Calculated properties

[PET-MAD-S 1.6 (machine-learned potential)] In7Te10 [R32]: volume = 37.4 A^3/atom [expt.: volume 35.52 Å³/atom (diffraction)]
[r²SCAN+rVV10] SnSiO4 [I41md], -1.2% biaxial strain in the (001) plane: direction-averaged hole mass m_h (harmonic mean) = 1.352 mₑ
[DFT-LDA] CuPbSe2 [P4/mmm]: volume = 22.3 A^3/atom
[revPBE] PbMn6GeC2 [P4/mmm]: magnetic moment = 0.88 μ_B/atom
[GGA-PBE] Ni2Co2Fe3Mn [Fmmm], -1% equibiaxial strain in (001): magnetic moment = 2.04 μ_B/atom
[MACE-MPA-0 (machine-learned potential)] MgCdCuO3 [P3m1] (remark: without LO-TO splitting): highest optical phonon frequency at Γ = 539 cm⁻¹
[PBE0@PBE] AlGaInN3 [Cm]: computed minimum direct band gap = 2.899 eV
[DFT-LDA] NiFeB2 [Amm2]: magnetic moment = 0.25 μ_B/atom